Computed values

PbSnO₂ in P4/nmm, two-dimensional (2D) nanosheet, 2-layer-thick film by rev-vdW-DF2 => electron affinity 3.73 eV
MgCr2O4 in I41/amd, neutral Cr-on-Mg antisite, 28-atom cell by B3LYP => calculated widest gap near the Fermi level 2.399 eV, calculated gap between filled and empty levels 2.399 eV, net spin moment of the cell 4 μB, largest spin moment on one atom 2.879 μB [measured: MgCr2O4 (Fd-3m): band gap = 3.47 eV (nanostructure, UV-vis absorbance)]
4H-SiC in P63mc, (10-10) surface, 8.0 Å film, hydrogen-capped by PBE+D3 => ionization potential 5.03 eV
GaAlNP in P222₁ by DFT-PBE => bulk modulus 112 GPa
α-Ga₄GeO₈, neutral O monovacancy (next to 1 Ga and 2 Ge), 26-atom supercell, elemental reference states by SevenNet-l3i5 (machine-learned potential) => defect formation energy 4.23 eV
Ge4SnSiN8 in Pm by vdW-DF-cx (remark: doubtful) => hole mass (harmonic mean over directions) 1.694 m_e
stishovite (SiO2) in P42/mnm, (100) surface, 18.9 Å film by revPBE => electron affinity 3.51 eV [measured: SiO2 (amorphous): electron affinity = 0.9 eV (298 K)]
TaTiO₄ in Cmmm by DFT (LDA) => calculated band gap 0.00 eV
Cu₂Sb₂Se₅ in P3̄m1, two-dimensional (2D) nanosheet, 1-layer by PBEsol+D3(BJ) => calculated band gap 0.00 eV
rock-salt TiN in Fm-3m, H substituting for N, 1 in 16 by DFT-r2SCAN => lattice constant a 4.236 Å, mean distance from the doped site to its 6 nearest neighbours 2.149 Å, change in volume per atom -0.244 %
In₂Ga₃As₄Sb(112̄0) in R3m, thickness t = 6.3 Å by DFT (LDA) => calculated smallest direct gap 0.543 eV
W₂MoSiGe₅ in C2 by PBE0 => calculated band gap 0.00 eV
ordered Hf₀.₂Ti₀.₈N in R3̄m, neutral N monovacancy (site 2 of 3), 40-atom supercell, elemental reference states by DFT-PBEsol => defect formation energy 3.05 eV
WSe2, neutral Se-on-W antisite in a sheet, 36-atom cell by DFT-PBEsol => height between the outermost atoms 3.451 Å, mean outward shift of the defect site's first shell of neighbours 0.113 Å, largest shift of a host atom 0.197 Å
gallium(II) sulfide, neutral S-on-Ga antisite defect in a sheet, periodic cell with 36 atoms by DFT-HSE06 => calculated widest gap near the Fermi level 1.633 eV, calculated gap between filled and empty levels 0.816 eV, largest spin moment on one atom 0.389 μB
ordered Sb₂Se₀.₅S₂.₅ in Cm, two-dimensional (2D) nanosheet, 2-layer-thick film by PBE+D3(BJ) => mean distance to the nearest neighbour 2.699 Å, height between the outermost atoms 15.81 Å, mean spacing of the layers 9.170 Å
Cu8Sb3As in P4mm, neutral Cu vacancy (site 3 of 6), 24-atom cell, from the pure elements by PET-MAD-S 1.6 (machine-learned potential) => defect formation energy 0.14 eV
VSeTe in P3̄m1, two-dimensional (2D) nanosheet, 4-layer-thick film by PBE+D3(BJ) (remark: doubtful) => density of states within about 0.2 eV of the Fermi level 0.293 states/eV per atom, spin polarisation near the Fermi level -33.61 %
In₃Al₂P₂As₃ in Cm, Cd at the In position (next to 1 As and 3 P), substituted fraction x = 1/9 by DFT (LDA) => calculated widest gap near the Fermi level 0.240 eV, calculated gap between filled and empty levels 0.000 eV
BiSbAs2O10 in P-1, neutral O vacancy (site 3 of 5), 28-atom cell by DFT-PBE => mean outward shift of the defect site's first shell of neighbours 0.122 Å, largest shift of a host atom 0.344 Å
aluminum monoselenide in C2/m, neutral Se self-interstitial, 36-atom simulation cell, Se-rich chemical potentials by vdW-DF-C09 (remark: doubtful: it includes the strain energy of another functional's geometry) => defect formation energy -0.38 eV
tungsten disulfide, neutral W monovacancy in a sheet, periodic cell with 36 atoms by revTPSS => ionization potential 5.68 eV
ordered Ge₀.₂₅Si₀.₇₅(110) in Cmcm, 19.0 Å slab, dangling bonds saturated with H by DFT-PBE => ionization potential 4.59 eV
Cs2S3 in Cmc21, (100) surface, 15.1 Å film by DFT-PBE (remark: doubtful: it includes the strain energy of another functional's geometry) => surface energy 0.18 J/m²